{"compound": "CMn4", "space_group": "#221", "method": "DFT (r2SCAN)", "net spin moment [μB/atom]": 1.10}
{"compound": "Rb2Sr3O4", "space_group": "P-3m1", "method": "r2SCAN+U", "calculated band gap [eV]": 0.16}
{"compound": "Co2Ge2Th", "space_group": "#139", "method": "DFT (r2SCAN)", "mass density [g cm⁻³]": 9.86, "energy of cohesion [eV per atom]": 5.20, "DOS(EF) [per eV per atom]": 0.509}
{"compound": "Gd7Rh3", "space_group": "P63mc", "method": "DFT (r2SCAN)", "net spin moment [μB/atom]": 5.36}
{"compound": "Al2Se3", "space_group": "#4", "method": "HSEsol", "atomic volume [Å3/atom]": 24.4, "expt.": "Al2Se3 (Cc): volume = 24.63 Å³/atom (diffraction)"}
{"compound": "CaO9V4", "space_group": "#85", "method": "r2SCAN+U", "E_form [eV per atom]": -2.66}
{"compound": "KCuFe2Se4", "space_group": "P2", "method": "DFT (r2SCAN)", "net spin moment [μB/atom]": 0.00}
{"compound": "UPt3", "space_group": "P63/mmc", "method": "DFT-PBE", "atomic volume [Å3/atom]": 18.0, "expt.": "volume = 17.62 Å³/atom (diffraction)"}
{"compound": "AgInOCl2", "space_group": "Pmmn", "method": "hybrid DFT (HSE06)", "calculated minimum direct band gap [eV]": 2.61}
{"compound": "B2Bi2O7Zn", "space_group": "#113", "method": "r2SCAN+rVV10", "net spin moment [μB/atom]": 0.00}
{"compound": "CsCl-type CuY", "method": "DFT (r2SCAN)", "net spin moment [μB/atom]": 0.00}
{"compound": "AsCd3I3", "space_group": "#8", "system": "start: r²SCAN", "method": "GW (G₀W₀@r2SCAN)", "calculated band gap [eV]": 2.01}
{"compound": "F4FeK", "space_group": "#14", "method": "r2SCAN+rVV10", "E_form [eV per atom]": -2.83}
{"compound": "Pt2Rb3S10Sc3", "space_group": "#8", "method": "DFT (r2SCAN)", "calculated minimum direct band gap [eV]": 1.60}
{"compound": "TaNbNi2B2", "space_group": "Pmc21", "method": "DFT-PBE", "atomic volume [Å3/atom]": 11.1}
{"compound": "KCoPdF6", "space_group": "P1", "method": "r2SCAN+U", "mass density [g cm⁻³]": 4.05, "decomposition energy (negative if stable) [meV atom⁻¹]": 70}
{"compound": "K2O4S", "space_group": "#227", "method": "DFT (r2SCAN)", "atomic volume [Å3/atom]": 14.8, "expt.": "K2O4S (Pnma): volume = 15.50 Å³/atom (diffraction)"}
{"compound": "CaFeSi2O6", "space_group": "C2/c", "method": "DFT (r2SCAN)", "atomic volume [Å3/atom]": 11.2, "expt.": "volume = 11.27 Å³/atom (297 K, diffraction)"}
{"compound": "ordered Na0.25Li0.75Cl", "space_group": "#121", "method": "HSEsol", "net spin moment [μB/atom]": 0.00}
{"compound": "CuI", "space_group": "#164", "method": "r2SCAN+rVV10", "atomic volume [Å3/atom]": 26.2, "expt.": "CuI (F-43m): volume = 27.74 Å³/atom (diffraction)"}
{"compound": "Cs2Fe2O9V2", "space_group": "#164", "method": "r2SCAN+U", "calculated minimum direct band gap [eV]": 3.00}
{"compound": "La3Ti2N5I2", "space_group": "Cmmm", "method": "r2SCANh", "net spin moment [μB/atom]": 0.00}
{"compound": "Ba2LuO6Ta", "space_group": "#225", "system": "compare: mixture", "method": "RPBE against the same mixture", "energy above the competing-phase mixture (RPBE) [meV atom⁻¹]": -36}
{"compound": "BaLa2Mn4Si4", "space_group": "#139", "method": "DFT (r2SCAN)", "mass density [g cm⁻³]": 5.13, "decomposition energy (negative if stable) [meV atom⁻¹]": 78, "energy of cohesion [eV per atom]": 4.27, "DOS(EF) [per eV per atom]": 0.55}
{"compound": "alpha-B3BiO6", "method": "DFT-PBE", "mass density [g cm⁻³]": 4.51, "decomposition energy (negative if stable) [meV atom⁻¹]": -3, "energy of cohesion [eV per atom]": 6.15, "expt.": "density = 4.896 g/cm³"}
{"compound": "B6Co2Y", "space_group": "#12", "method": "DFT-PBE", "atomic volume [Å3/atom]": 8.9}
{"compound": "LaOSe2V", "space_group": "#12", "method": "r2SCAN+rVV10", "mass density [g cm⁻³]": 6.31, "decomposition energy (negative if stable) [meV atom⁻¹]": -1, "energy of cohesion [eV per atom]": 5.74}
{"compound": "VCO3", "space_group": "R-3c", "method": "r2SCAN+U", "mass density [g cm⁻³]": 3.76}
{"compound": "BrHgI", "space_group": "#33", "method": "r2SCAN+rVV10", "shear modulus of elasticity [GPa]": 4, "Young's modulus [GPa]": 11}
{"compound": "InNaSeTe", "space_group": "#24", "method": "HSEsol", "net spin moment [μB/atom]": 0.00}
{"compound": "AuBa2N", "space_group": "#227", "method": "r2SCAN+rVV10", "E_form [eV per atom]": -0.62}
{"compound": "Ca3LaSbTe3", "space_group": "#132", "method": "DFT (r2SCAN)", "mass density [g cm⁻³]": 4.74, "decomposition energy (negative if stable) [meV atom⁻¹]": 20, "energy of cohesion [eV per atom]": 4.25}